Computed values

We ran PET-MAD-S 1.6 (machine-learned potential) on Br1 I1 Tl2 in P4/mmm and found that its lowest optical phonon at the zone centre (negative if imaginary) is 16.15 cm⁻¹.

When cubic BaTiO3 in Pm-3m (strained +2.4% in shear between [001] and [110]) is calculated with DFT (PBEsol), the energy relative to the unstrained cell is 2.739 meV/atom and the shear stress is 3.026 GPa.

When N4 Nb1 Ti2 V1 in R3m is calculated with RPBE, the density of states within about 0.2 eV of the Fermi level is 0.501 states/eV per atom.

When Cu1 F4 Na2 in P21/c is calculated with PET-OMat-S (machine-learned potential), the volume is 12.8 Å³ per atom. Experimentally, it has a volume of 12.26 Å³/atom (diffraction).